Calculated properties

| formula | symmetry | theory | result | experiment |
|---|---|---|---|---|
| rock-salt RbCl | Fm-3m | PBE | volume 37.6 A^3/atom | volume 35.63 Å³/atom (diffraction) |
| zinc-blende GaP | F-43m | PBEsol+D3(BJ) | calculated band gap 1.41 eV | band gap 2.35 eV (sphalerite, 298 K) |
| silver bismuth telluride (AgBiTe$_{2}$) | R$\bar{3}$m | PET-OMAD-S (machine-learned potential) | volume 28.2 A^3/atom | AgBiTe2 (P-3m1): volume 29.89 Å³/atom (diffraction) |
| platinum nickel silicide (PtNiSi$_{4}$) | R$\bar{3}$m | PET-OMat-S (machine-learned potential) | min. optical phonon freq. at Γ (imag. as negative) 54.68 cm^-1 | - |